With PBEsol, we obtain for trirutile-type Li2TiF6 (+2.4% (100) biaxial strain) a hole mass (harmonic mean over directions) of 4.006 m_e, an energy relative to the unstrained cell of 2.406 meV/atom and a mean in-plane stress, positive in tension of 2.053 GPa. Calculations on InMoN2 (space group Pmm2) with r2SCAN yield a volume of 14 Å³/atom. Calculations on Ti5Fe4Ni (space group P4/mmm) with r2SCAN yield a volume of 13 Å³/atom. With PBEsol+DMFT, we obtain for Ir2PtNi (space group P4/mmm) a largest lasting moment of a d shell in the paramagnet of 0.131 μB, a largest instantaneous moment of a d shell of 1.082 μB and a mass enhancement of the quasiparticles of 1.122. With r2SCAN, we obtain for KLaO2 (space group P63/mmc) (at 10 GPa) a volume of 17 Å³/atom. Measurements on KLaO2 (R-3m) at ambient pressure find a volume of 18.49 Å³/atom (diffraction). Calculations on Li2YScTe4 (space group Imma) with SevenNet-l3i5 (machine-learned potential) yield a transverse speed of sound in a polycrystal of 1.757 km/s and an elastic Debye temperature of 194.0 K. With PBEsol, we obtain for Hf2ZrGeO8 (space group P-42m) a calculated smallest direct gap of 3.986 eV. Calculations on RaMoF6 (space group R-3m) (-1% (11-20) biaxial strain) with r2SCAN+SOC yield a net magnetic moment of 0.2 μB/atom. Calculations on LiMnPO (space group Pmma) with PBEsol+DMFT yield a largest lasting moment of a d shell in the paramagnet of 3.109 μB and a largest instantaneous moment of a d shell of 3.348 μB. With WC, we obtain for Ti3Mn2Pd (space group P4/mmm) (remark: doubtful: it includes the strain energy of another functional's geometry) a formation energy of -0.5 eV/atom. With PBEsol, we obtain for Pb4Fe3O8F (space group P4/mmm) (at 3 GPa) a net magnetic moment of 0.7 μB/atom. Calculations on Pu2SOF2 (space group P-4m2) (P-4m2 site ordering, fraction of unlike pairs = 33%) with PBEsol yield a lattice constant a of 4.172 Å, a lattice constant c of 5.844 Å, a density of 9.374 g/cm³ and a mean distance to the nearest neighbour of 2.535 Å.